DFT results

compound & space group & case & observed & functional & cell volume per atom [Å³/atom] \\
\hline
Co2 Sn1 Ti1 & P4/mmm, tetragonal & +0.5% biaxial strain in the (001) plane & unstrained Co2 Sn1 Ti1 (Fm-3m): volume = 13.96 Å³/atom (diffraction) & r²SCAN & 14.3 \\
Cs1 Ge1 N1 & P4/nmm, tetragonal & - & - & r²SCAN & 33.6 \\
C9H6CrO3 & P21/m & at 2 GPa & C9H6CrO3 (P21/m) at ambient pressure: volume = 11.10 Å³/atom (100 K, diffraction) & r²SCAN+D3(BJ) & 9.6 \\
ordered IrSnSe0.5S0.5 & Pc, monoclinic & -2.4% biaxial strain in the (010) plane & - & SevenNet-0 (machine-learned potential) & 19.5 \\
Ga1 Pd2 Sb1 Ti2 & Ama2, orthorhombic & at 2.5 GPa & - & SG4 & 17.9 \\
Pd3 Ti2 & Cmcm, orthorhombic & - & volume = 15.33 Å³/atom (diffraction) & PBEsol & 15.1 \\
Ge1 Na6 O8 S1 & I41/amd, tetragonal & - & - & r²SCAN & 14.6 \\
orthorhombic AgCNS & - & +1% uniaxial strain along [001] & unstrained AgCNS (Pnnm): volume = 20.16 Å³/atom (diffraction) & r²SCAN & 20.1 \\
As2 Au4 Ca1 & R-3m, rhombohedral & - & - & PBEsol & 19.2 \\
Ta4NbMo5 & P4/mmm & - & - & PET-OMat-S (machine-learned potential) & 16.9 \\
Ga2 Se1 Y2 & R-3m, rhombohedral & - & - & r²SCAN & 22.3 \\
Cd1 Ga4 Sb4 Se1 & R3m, rhombohedral & -1.6% biaxial strain in the (0001) plane & - & PBEsol & 27.8 \\
niobium(IV) oxychloride (NbOCl2) & C2/m, monoclinic & - & - & rev-vdW-DF2 & 20.1 \\
Co2 Pb1 V1 & Fm-3m, cubic & - & - & PBEsol & 13.7 \\
Au1 Se2 V1 & R-3m, rhombohedral & at 15 GPa & - & SG4 & 16.2 \\
Hg2 Mg1 S1 Se2 & P3m1, trigonal & - & - & PBEsol & 21.3 \\
Ag1 Ga1 S3 Zn1 & Cm, monoclinic & -2% biaxial strain in the (001) plane & - & PET-OMAD-S (machine-learned potential) & 20.0 \\
In6N4PAs & P3m1 & at 2 GPa & - & vdW-DF-C09 & 18.9 \\
Ta3Ru & P4/mmm & +1.5% biaxial strain in the (001) plane & - & MACE-MPA-0 (machine-learned potential) & 17.4 \\
calcium pyrotantalate (Ca2Ta2O7) & Fd-3m, cubic & -2% biaxial strain in the (001) plane & unstrained Ca2Ta2O7 (Fd-3m): volume = 12.67 Å³/atom (diffraction) & r²SCAN & 12.6 \\
Ge2 Nb1 Si4 W2 & Fmm2, orthorhombic & -0.75% uniaxial strain along [010] & - & r²SCAN & 14.3 \\
ordered GaAs0.4Sb0.6 & R-3m, rhombohedral & - & - & r²SCAN & 21.7 \\
Fe1 Na1 P2 Ru1 & I-4m2, tetragonal & - & - & WC & 14.5 \\
ordered Zr0.25Ti0.75O2 & Pm, monoclinic & -2.4% uniaxial strain along [010] & - & SG4 & 11.9 \\
Ag1 Mo3 & Pm-3n, cubic & - & - & PET-OMAD-S (machine-learned potential) & 15.4 \\
Al1 C2 V1 W2 & P63/mmc, hexagonal & - & - & r²SCAN & 11.8 \\
Au2 Ga1 Ni3 & Cmmm, orthorhombic & - & - & PBEsol & 13.1 \\
ordered Si0.5Sn0.5 & P63mc, hexagonal & - & - & LDA & 26.3 \\
Co3 Ge3 Ni1 Si1 Ti2 & P1, triclinic & -1% uniaxial strain along [100] & - & PBEsol & 13.2 \\
A15 Mo3Pt & Pm-3n, cubic & at 20 GPa & Mo3Pt (Pm-3n) at ambient pressure: volume = 15.50 Å³/atom (diffraction) & HSE06 & 14.4 \\
Bi1 Li1 O2 & P63/mmc, hexagonal & - & Bi1 Li1 O2 (Ibam): volume = 14.51 Å³/atom (diffraction) & r²SCAN & 16.9 \\
Cu1 Fe2 Ni3 & P4/mmm, tetragonal & +0.75% biaxial strain in the (110) plane & - & SevenNet-0 (machine-learned potential) & 11.5 \\